Simulation summary

bare W(110), reaction CHO2* → H* + CO2 at a full inhibitor layer of HCOOH (bound by HCOOH → CHO2* + ½ H2; 7.4 per nm²), 1.48 nm² cell
functional: rev-vdW-DF2//r2SCAN+rVV10
remark: r2SCAN+rVV10 missed its lab check on layers' densities and losses; a higher saddle may lie on the way
energy barrier to reaction: 1.52 eV

reaction Al(CH3)2(Cp)* → Al(CH3)(Cp)* + CH3* on Al/Ni-terminated NiAl(110)
functional: optB88-vdW//rev-vdW-DF2
remark: this method puts whole depositions too far uphill
ΔE_r (each adsorbed species calculated separately): 0.16 eV

Sn-substituted InGaZnO₄ (R3m, 11.1% of the In sublattice, 1.4×10²¹ cm⁻³), crystal with Ga and Zn in separate layers, periodic array of neutral dopants, at the undoped r2SCAN lattice, no spin-orbit coupling
functional: r2SCAN
remark: the same calculation in HSE06 missed its lab check
Burstein–Moss shift of the undoped host at the same electron concentration in the rigid-band approximation: 1.350 eV
optical effective mass m*_opt from rigidly filling the undoped host's conduction band with as many electrons: 0.467 m_e
unscreened plasma energy of the undoped host in the rigid-band approximation at the same electron concentration: 2.01 eV

bare Ru(0001), C atom (in C9H15Pt; bonded to 3 H and Pt; one of 3 alike) of the adsorbed product of the step Pt(MeCp)Me3 → C9H15Pt* + H* (Pt(MeCp)Me3 dissociates at a C-H bond of the ring's methyl), coverage 0.99 per nm²
functional: r2SCAN+rVV10
remark: the product may have lower forms
C–H bond length: 1.09 angstrom
C–Pt bond length: 2.04 angstrom
vertical position with respect to the top non-H surface atom prior to adsorption: 5.5 angstrom

AlMe3 adsorbed on fluorinated anatase TiO2(101), with 5.2 terminal F and 5.2 bridging F per nm², coverage 0.86 per nm², reacted: split into AlCH3 (on F) and C2H6 (unbound), 2 Al-C bonds opened and 1 C-C bond formed
functional: rev-vdW-DF2//r2SCAN+rVV10
remark: not checked against measurements; electrons probably enter the slab's conduction band, so it's sensitive to the cell and method; counts from the monomer, though the vapour can be largely dimers; other products may be lower
reactive chemisorption energy, gas-phase reference (negative = exothermic): -3.78 eV

CH3COOH/AlN(10-10) (clean surface), coverage 1.08 per nm², intact
functional: r2SCAN+rVV10
remark: at best metastable, as a reacted form is lower in r2SCAN+rVV10
net QTAIM charge of the adsorbate: -0.58 e
vacuum-level change caused by the adsorbate: 0.70 eV

amorphous InGaZnO4 of low density (5.53 g/cm³), Zn atom (bonded to 4 O; 2.47 Å from the defect) at an O vacancy holding one H (charge -1; as H on metal; the missing O was bonded to 1 In and 2 Zn; nearest metals Zn at 1.2 Å, In at 1.9 Å, Zn at 2.1 Å, Ga at 3.1 Å and Zn at 3.7 Å)
functional: LAK on r2SCAN geometries
remark: such values missed their lab check; a learned potential made the glass; metals trap two of the electrons, and in HSE06 such forms are almost never as stable as charge +1; includes a lasting rearrangement of the glass
C_Q(⁶⁷Zn): 36.2 MHz

4H-CSi, point defect Tiᵢ, 4H polytype, charge +3, spin 1/2, about Cs symmetry, nucleus: C with 4 Si at 1.90 to 2.04 Å and 1 Ti at 2.06 Å, 2.06 Å from the atom with the most spin, mean of 2 alike
functional: DD-PBE0 on HSE06 geometries
¹³C Fermi contact term a: -2.50 MHz
axial component b of the carbon-13 hyperfine tensor (A∥ = a + 2b): 5.76 MHz
local spin population from Voronoi analysis: 0.062 electrons

clean (110)-oriented RuAl surface, C atom (in C8H12Pt; bonded to H and 2 C, and to Ru of the surface; C-C 1.46 to 1.47 Å, C-surface Ru 2.33 Å) of reacted Pt(MeCp)Me3 (split into C8H12Pt (on Al and Ru), CH3 (on Al and Ru) and H (on Ru)), coverage 1.00 per nm²
functional: RPBE ΔSCF on r2SCAN+rVV10 geometries
remark: not checked against measurements; other products may be lower
core-level C 1s binding-energy shift (relative to C bonded to H, 2 C and Pt in gaseous Pt(MeCp)Me3, 1.41, 1.43 and 2.33 Å from its heavy neighbours, after adding the adsorbate-free surface's work function): -1.90 eV

electron-induced dipolar dissociation of gaseous (TaCl₅)2 to TaCl₅⁺ + TaCl₅⁻
functional: B2GP-PLYP-D3(BJ)//ωB97X-D3(BJ)
remark: not checked against measurements
minimum energy thermochemically required for the reaction at 0 K: 8.79 eV

methylated a-SiO₂ representing SiOCH, with surface densities of 2.8 nm⁻² for Si-CH₃ and 1.4 nm⁻² for OH, reaction O-H* + Ru(EtCp)(dmpd) → O-Ru(EtCp)* + Hdmpd (Ru(EtCp)(dmpd) = (2,4-dimethylpentadienyl)(ethylcyclopentadienyl)ruthenium) at a full inhibitor layer of (dimethylamino)trimethylsilane (bound by SiMe3(NMe2) + H* → SiC3H9* + C2H7N; 0.7 per nm²), 1.45 nm² cell, gas at 10 Pa
functional: transition-state theory on HSE06-D3(BJ)//r2SCAN+rVV10
remark: not checked against measurements; from a constrained structure, not a true saddle; one patch of a glass that a learned potential made; the slab may have a lower form; the top may be a constrained point on the way into the layer; with estimated vibrations
Arrhenius activation energy at 250 °C, relative to the adsorbed state: 1.81 eV
log10 of the surface reaction rate constant relative to the adsorbed state, k in s⁻¹, T = 250 °C: -3.7
log10 of the rate constant of the reverse reaction in s⁻¹ at 250 °C: 5.7
base-10 logarithm of the reactive sticking coefficient, 250 °C: -16.3

polar orthorhombic (Pca21) ZrO2 with La on 6.25% of the cation sites, Al on 6.25% of the cation sites and compensating vacancies on 3.12% of the O sites, stress-free, one quasi-random Zr28La2Al2O62 cell
functional: HSE06 on r2SCAN+rVV10 geometries
remark: not checked against measurements; the polar phase is strongly distorted
calculated bandgap (counting any defect levels): 5.2 eV

GaPd₂Y (Pnma, No. 62), r2SCAN structure, axes c < b < a
functional: r2SCAN
ballistic-limit conductance per cross-sectional area, current crossing the (111) plane: 0.446 ×10¹⁵ S/m²

Sb substituting for Si at the coincidence interface of Si-terminated CoSi2(111) with Si-terminated 3C-SiC(111), one solute atom per 1.10 nm², matched at 9:13 surface cells, rotated by 13.9°, SiC strained by 1.5% and 1.5%
functional: RPBE
remark: not checked against measurements; an idealized interface, with no sites tried inside the SiC
E_seg at the most stable segregation site, relative to a substitutional site in bulk CoSi₂ (negative if bound): -0.45 eV

Sc_ad on Sc/Si-terminated ScSi(010) (CrB type), ideal cut, lowest-energy termination
functional: r2SCAN + transition-state theory with r2SCAN vibrations
remark: this method missed its lab check on pure metals' adatoms; uses lower magnetic states in which it wasn't relaxed
log₁₀(D_∥ / cm² s⁻¹) of the defect at 300 °C, parallel to [001]: -4.6
log10 surface mass diffusivity δD [cm³/s], stoichiometric crystal, [001] direction, 100 °C: -49.7
log10 surface mass diffusivity δD [cm³/s], stoichiometric crystal, [001] direction, 300 °C: -35.5
log10 surface mass diffusivity δD [cm³/s], stoichiometric crystal, [001] direction, 400 °C: -31.6

Si (Fd-3m, No. 227), ordered substitutional alloy with As occupying 1/32 of the Si sites, neutral Si31As cell of symmetry I-43m, in shear on (111) along [11-2], other stresses relaxed
functional: PBEsol
remark: not checked against measurements; earlier instabilities weren't tested
τ_ideal (true shear stress, first peak): 6.42 GPa
shear strain (engineering) at peak stress: 25.9 %
Δτ_ideal/τ_ideal(pure host): -4.2 %

Si₀.₅Ge₀.₅(001)-(2×1) with H background coverage around the reaction site, fully strained to Si (−2.0%), reaction Cl* + H* → HCl(g) (recombinative desorption) at neighbouring atoms of two dimers in one row (Si-Cl and Si-H), 2.36 nm² cell
functional: RPBE//r2SCAN+rVV10
remark: not checked against measurements; one random arrangement of the alloy
reaction energy ΔE_r to the isolated products: 2.80 eV
reaction energy to the adsorbed products, before desorption: 2.83 eV
desorption energy of the volatile product: -0.03 eV

Pca2_1 Hf₀.₅Zr₀.₅O₂ (100) slab in vacuum (6 cation layers), polar axis c, Hf and Zr in alternate planes, at +1.5% biaxial strain, bare
functional: PBEsol on r2SCAN+rVV10 geometries
remark: not checked against measurements
E_bulk(parent crystal, same strain) − E_bulk(monoclinic P21/c, unstrained): 78.0 meV per cation

OTi₆ (P-31c, No. 163)
functional: r2SCAN
unit-cell parameter a: 5.103 angstrom
unit cell dimension c: 9.449 angstrom
expt.: a = 5.14, c = 9.48 Å (diffraction)

amorphous Ga-Zn-O with Ga:Zn = 2:1, Ga atom (bonded to 4 O; 2.77 Å from the defect) at an O vacancy (charge 0; the missing O was bonded to 3 Ga; nearest metals Ga at 1.6 Å, Ga at 1.7 Å, Ga at 2.4 Å, Ga at 2.8 Å and Zn at 3.1 Å)
functional: r2SCAN
remark: such values missed their lab check; a learned potential made the glass; includes a lasting rearrangement of the glass
quadrupole interaction constant C_Q of the ⁷¹Ga nucleus: 23.6 MHz
quadrupole asymmetry parameter η: 0.36

gaseous Si(NMe2)(OMe)⁺, doublet, cation of: (dimethylamido)(methoxo)silicon
functional: ωB97X-D3(BJ)
Si–N interatomic distance: 1.644 angstrom
Si–O interatomic distance: 1.575 angstrom
angle subtended at Si by N and O: 119 degrees

the gas-phase dissociative ionization e⁻ + AlMe2(SiH3) → AlMe(SiH3)⁺ + CH3 + 2 e⁻
functional: r2SCAN-D4//ωB97X-D3(BJ)
remark: not checked against measurements
minimum energy thermochemically required for the reaction at 0 K: 9.51 eV

one iridium atom adsorbed on the (111) surface of iridium already carrying 3.9 oxygen atoms per square nanometer, 1.03 nm² cell
functional: r2SCAN+rVV10//rev-vdW-DF2
remark: the same calculation in rev-vdW-DF2 missed its lab check on clean surfaces
formation energy with solid elemental Ir as reference: 1.49 eV
adsorption energy difference from the bare surface (positive if weaker): -0.44 eV

am-Ga₂O₃, Ga atom (bonded to 5 O; 2.46 Å from the defect) at interstitial H (charge -1; as a hydroxyl; nearest metals Ga at 2.4 Å, Ga at 2.5 Å, Ga at 2.5 Å, Ga at 2.6 Å and Ga at 2.7 Å)
functional: r2SCAN
remark: such values missed their lab check; a learned potential made the glass; metals trap two of the electrons, and in HSE06 such forms are almost never as stable as charge +1; includes a lasting rearrangement of the glass
quadrupole interaction constant C_Q of the ⁷¹Ga nucleus: -12.9 MHz
quadrupole asymmetry parameter η: 0.80